When wurtzite ZnS (P63mc) (started as wurtzite) is calculated with GGA-PBE, the B_0 is 70 GPa. In the lab, it shows a bulk modulus of 76 GPa (single crystal).